With a learned potential, on a structure that the potential relaxed and DFT didn't, we obtain for La$_3$GeN (space group Pnma) a volume by a learned potential, on a structure that it relaxed and DFT didn't of 25.03 Å³ per atom, a formation energy by a learned potential, on a structure that it relaxed and DFT didn't of -0.979 eV per atom and an energy above rivals by a learned potential, on a structure that it relaxed and DFT didn't of 18 meV per atom.
With a learned potential, on a structure that the potential relaxed and DFT didn't, we obtain for ScTi$_3$Be$_2$Si$_4$ (space group Amm2) a volume by a learned potential, on a structure that it relaxed and DFT didn't of 14.32 Å³ per atom, a formation energy by a learned potential, on a structure that it relaxed and DFT didn't of -0.449 eV per atom and an energy above rivals by a learned potential, on a structure that it relaxed and DFT didn't of 175 meV per atom.
With a learned potential, on a structure that the potential relaxed and DFT didn't, we obtain for NaLi$_2$Sn$_2$ (space group I4/mmm) a volume by a learned potential, on a structure that it relaxed and DFT didn't of 21.02 Å³ per atom, a formation energy by a learned potential, on a structure that it relaxed and DFT didn't of -0.300 eV per atom and an energy above rivals by a learned potential, on a structure that it relaxed and DFT didn't of 53 meV per atom.
With a learned potential, on a structure that the potential relaxed and DFT didn't, we obtain for Pb$_4$Ga$_3$Al$_3$O$_{13}$ (space group P$\bar{4}$3n) a volume by a learned potential, on a structure that it relaxed and DFT didn't of 16.60 Å³ per atom, a formation energy by a learned potential, on a structure that it relaxed and DFT didn't of -2.177 eV per atom and an energy above rivals by a learned potential, on a structure that it relaxed and DFT didn't of 99 meV per atom.
Calculations on Mg$_2$BeAl$_2$B$_{10}$ (space group P6/mmm) with a learned potential, on a structure that the potential relaxed and DFT didn't yield a volume by a learned potential, on a structure that it relaxed and DFT didn't of 8.54 Å³ per atom, a formation energy by a learned potential, on a structure that it relaxed and DFT didn't of -0.096 eV per atom and an energy above rivals by a learned potential, on a structure that it relaxed and DFT didn't of 66 meV per atom.
Calculations on La$_5$LuF$_{18}$ (space group P1) with a learned potential, on a structure that the potential relaxed and DFT didn't yield a volume by a learned potential, on a structure that it relaxed and DFT didn't of 13.04 Å³ per atom, a formation energy by a learned potential, on a structure that it relaxed and DFT didn't of -4.465 eV per atom and an energy above rivals by a learned potential, on a structure that it relaxed and DFT didn't of 19 meV per atom.
Calculations on sodium orthoborate (Na$_3$BO$_3$) (space group P6$_3$/m) with a learned potential, on a structure that the potential relaxed and DFT didn't yield a volume by a learned potential, on a structure that it relaxed and DFT didn't of 12.02 Å³ per atom, a formation energy by a learned potential, on a structure that it relaxed and DFT didn't of -2.197 eV per atom and an energy above rivals by a learned potential, on a structure that it relaxed and DFT didn't of 34 meV per atom. As measured, Na3BO3 (P21/c) has a volume of 12.18 Å³/atom (diffraction).
Calculations on silver oxide (Ag$_2$O) (space group I4$_1$/amd) with a learned potential, on a structure that the potential relaxed and DFT didn't yield a volume by a learned potential, on a structure that it relaxed and DFT didn't of 14.70 Å³ per atom, a formation energy by a learned potential, on a structure that it relaxed and DFT didn't of -0.036 eV per atom and an energy above rivals by a learned potential, on a structure that it relaxed and DFT didn't of 39 meV per atom. Experimentally, Ag2O (Pn-3m) has a volume of 17.98 Å³/atom (diffraction) and a formation enthalpy of -30.5 kJ/mol, or -0.10537 eV/atom (298 K).